Simulation summary

formula & space group & method & result & lab value \\
\hline
rhombohedral Sb$_{2}$Se$_{3}$ & - & r2SCAN+rVV10 & calculated direct gap E$_{g}$^dir 0.15 eV & Sb2Se3 (orthorhombic, Pnma): smallest direct gap 1.17 eV (298 K) \\
Si(CN$_{2}$)$_{2}$ & #118 & HSE06 & calculated direct gap E$_{g}$^dir 5.53 eV & - \\
Cd$_{2}$(SH)SBr & #11 & HSE06 & calculated direct gap E$_{g}$^dir 2.96 eV; calculated E$_{g}$^SOC 2.91 eV & - \\
scheelite-type KRuO$_{4}$ & - & HSE06 & calculated direct gap E$_{g}$^dir 1.76 eV & - \\
Th13O14Te12 & P4/nmm & HSE06 & calculated direct gap E$_{g}$^dir 0.90 eV & - \\
pyrochlore Sc$_{2}$Ge$_{2}$O$_{7}$ & - & HSE06 & calculated direct gap E$_{g}$^dir 5.70 eV & - \\
HfAl$_{8}$C$_{7}$ & #166 & HSE06 & calculated direct gap E$_{g}$^dir 1.29 eV; calculated E$_{g}$^SOC 0.53 eV & - \\
SrLaZnSbO$_{6}$ & #2 & HSE06 & calculated direct gap E$_{g}$^dir 4.30 eV; calculated E$_{g}$^SOC 4.30 eV & - \\
SrCuScS$_{3}$ & #63 & HSE06 & calculated direct gap E$_{g}$^dir 2.16 eV; calculated E$_{g}$^SOC 1.92 eV; ρ 4.03 g/cm3; formation energy ΔE$_{cp}$ relative to the most competing phases -38 meV/atom & band gap 2.24 eV (powder, diffuse reflectance) \\
Hg2CdSe3 & Cc & HSE06 & calculated direct gap E$_{g}$^dir 0.37 eV; calculated E$_{g}$^SOC 0.25 eV & - \\
La2TiO5 & Pnma & HSE06 & calculated direct gap E$_{g}$^dir 5.33 eV; ρ 5.47 g/cm3; formation energy ΔE$_{cp}$ relative to the most competing phases -38 meV/atom & density 5500 kg/m³ \\
Mg$_{7}$Ru$_{2}$O$_{9}$ & #162 & HSE06 & calculated direct gap E$_{g}$^dir 3.11 eV; calculated E$_{g}$^SOC 2.89 eV & - \\